DFT results

GW (G₀W₀@r2SCAN) gives PbTeS3 [Pnma] (start: r²SCAN) a calculated bandgap of 0.98 eV.
DFT (r2SCAN) gives Ba1 Mg1 O6 Si2 [I4/m, No. 87] a calculated density of 3.70 g/cm^3, an E_hull (compound itself excluded from the hull) of 94 meV per atom and an atomization energy per atom of 6.08 eV atom⁻¹.
DFT (r2SCAN) gives Bi2 C1 Gd4 [I4/mmm, No. 139] a V/N of 27.5 Å3/atom.
In the lab, Cr1 Li1 O4 Rb1 (P63) shows a volume of 16.89 Å³/atom (diffraction). r2SCAN+rVV10 predicts that Cr1 Li1 O4 Rb1 [P31c, No. 159] has a V/N of 16.0 Å3/atom.
r2SCAN+U predicts that Ce1 Lu1 O6 Pa1 [P-3m1, No. 164] has a calculated smallest valence-to-conduction band separation at the same k-point of 1.79 eV.
In experiments on In2Te3 (sphalerite, high-temperature, F-43m), the band gap is 1.0 eV (298 K, approximate). r2SCAN with spin-orbit coupling predicts that In2Te3 [Cc] has a r²SCAN band gap including spin–orbit coupling of 0.75 eV.
DFT (r2SCAN) predicts that Gd1 Ni2 P2 [I4/mmm, No. 139] has a calculated bandgap of 0.00 eV.
r2SCAN+U predicts that F12 Fe2 Li3 Mn1 [I4_1md, No. 109] has a calculated density of 3.54 g/cm^3 and an E_hull (compound itself excluded from the hull) of 11 meV per atom.
In experiments on CoF2 (P42/mnm), the ordered moment is 2.57 μB (rutile, powder, for Co, neutron diffraction). DFT (r2SCAN) predicts that rutile CoF2 has a maximum magnetic moment on an individual atom of 2.59 μB, a volume magnetization μ_0M of 0.00 T and an E(lowest non-FM order) − E(FM) of -15.9 meV per magnetic atom.
r2SCAN+rVV10 gives Ba2 Gd1 K1 Se4 [Cmcm, No. 63] a maximum magnetic moment on an individual atom of 7.00 μB, a volume magnetization μ_0M of 0.00 T and an E(lowest non-FM order) − E(FM) of -2 meV per magnetic atom.
When LaTe (cubic, Fm-3m) is measured, the density is 6.68 g/cm³ (theoretical density). r2SCAN+rVV10 gives CsCl-type LaTe a calculated density of 7.26 g/cm^3, an E_hull (compound itself excluded from the hull) of 117 meV per atom, an atomization energy per atom of 5.09 eV atom⁻¹ and a Fermi-level density of states of 0.41 per eV per atom.
Experiment gives Ag2 S4 Si1 Sr1 (I-42m) a band gap of 2.08 eV (tetragonal Ag2BaGeS4 type, powder, diffuse reflectance). hybrid DFT (HSE06) gives Ag2 S4 Si1 Sr1 [I-42m, No. 121] a calculated bandgap of 1.75 eV.
r2SCAN+rVV10 gives As1 Cr2 H1 K2 O10 [P3_1, No. 144] a net magnetization of 0.00 μB/atom.
r2SCAN+U predicts that Ba2 Co1 O6 Sb1 [P4/mbm, No. 127] has a maximum magnetic moment on an individual atom of 2.81 μB, a volume magnetization μ_0M of 0.00 T and an E(lowest non-FM order) − E(FM) of -122 meV per magnetic atom.
hybrid DFT (HSE06) predicts that In1 Rb1 S2 [I4/mcm, No. 140] has a calculated smallest valence-to-conduction band separation at the same k-point of 3.28 eV.
DFT (PBEsol) gives Co1 Li5 Ni2 Si4 [P-3m1, No. 164] a formation energy from the elements of -0.45 eV atom⁻¹.
Measurements on Mn1 O6 Sr2 W1 (cubic, (NH4)3FeF6 type, Fm-3m) find a density of 6.59 g/cm³ (calculated from lattice constant). r2SCAN+U predicts that Mn1 O6 Sr2 W1 [P2_1/c, No. 14] has a calculated density of 6.53 g/cm^3 and an E_hull (compound itself excluded from the hull) of -43 meV per atom.
DFT (PBEsol) gives Ca1 P2 Ru2 [I4/mmm, No. 139] a V/N of 15.7 Å3/atom.
hybrid DFT (HSE06) predicts that cubic perovskite KMgBr3 has a net magnetization of 0.00 μB/atom.
DFT (r2SCAN) predicts that C1 Ir1 V2 [P6_3/mmc, No. 194] has a formation energy from the elements of -0.62 eV atom⁻¹.
r2SCAN+U predicts that Ba1 K1 Ni1 O3 [P2_1/m, No. 11] has a net magnetization of 0.00 μB/atom.
DFT (r2SCAN) predicts that B2 Na1 Rh2 [C2/m, No. 12] (treated as non-magnetic) has a V/N of 14.4 Å3/atom.
r2SCAN+rVV10 predicts that Fe1 Li2 N2 [Ibam, No. 72] (treated as non-magnetic) has a shear modulus of elasticity of 59.4 GPa and a Young modulus of 151 GPa.
DFT (r2SCAN) predicts that Zr2Fe3Co [R-3m] has a maximum magnetic moment on an individual atom of 2.59 μB, a volume magnetization μ_0M of 0.92 T, a magnitude of the spin polarisation P at the Fermi energy of 7 % and an E(lowest non-FM order) − E(FM) of 95 meV per magnetic atom.